First-principles data

Compound & Symmetry & Case & Method & Theoretical band gap [eV] & measured \\
\hline
monoclinic ordered GaP0.5As0.5 (001) surface & C2/m & 20.0 Å thick film & PBEsol & 0.00 & bulk GaP0.5As0.5 (alloy, F-43m): band gap 2.05 eV \\
cubic Sr2ZrSnO6 & Fm-3m & - & HSE03 & 5.65 & - \\
low quartz (silicon dioxide) & - & (0001)-oriented surface, 5.5 Å thick film & LDA & 3.48 & bulk SiO2 (quartz, P3121): band gap 9.0 eV (approximate) \\
orthorhombic YSc3InN5 & Imm2 & - & PBEsol & 0.57 & - \\
orthorhombic ordered MoSe0.5Te1.5 & Pmn21 & free-standing 2D crystal, 1L & r2SCAN+rVV10 & 1.24 & - \\
ScTaO4 & I-4m2 & - & HSEsol & 4.09 & - \\
orthorhombic zinc orthostannate (010) surface & Pbam & 4.9 Å thick film & HSE06@PBE & 3.42 & - \\
rhombohedral ordered GaP0.8As0.2 & R3m & - & r²SCAN & 1.62 & GaP0.8As0.2 (alloy, F-43m): band gap 2.06 eV (polycrystal, indirect, photovoltaic and luminescence) \\
trigonal ordered HgS0.5Se0.5 (11-20) surface & P3m1 & 4.3 Å thick film & HSEsol & 2.24 & - \\
orthorhombic ordered Hf0.5Zr0.5Si2 & Amm2 & - & PBE & 0.00 & - \\
orthorhombic CaCdS2O8 (010) surface & Amm2 & 6.9 Å thick film & HSE06@PBE & 5.77 & - \\
delafossite PdCoO2 & - & - & WC & 0.00 & band gap 0 eV (delafossite, metallic, no gap) \\
monoclinic SnSi2N4 (010) surface & P21/m & 6.1 Å thick film & HSE06@PBE & 1.82 & - \\
Hf2ZrS6 & - & free-standing 2D crystal & HSE03 & 1.74 & - \\
rock-salt BaTe & Fm-3m & (110) surface, 22.6 Å film & HSE06@PBE & 2.00 & - \\
InGaAlP3 & Imm2 & (010) surface, 5.9 Å film & HSE06@PBE & 1.02 & - \\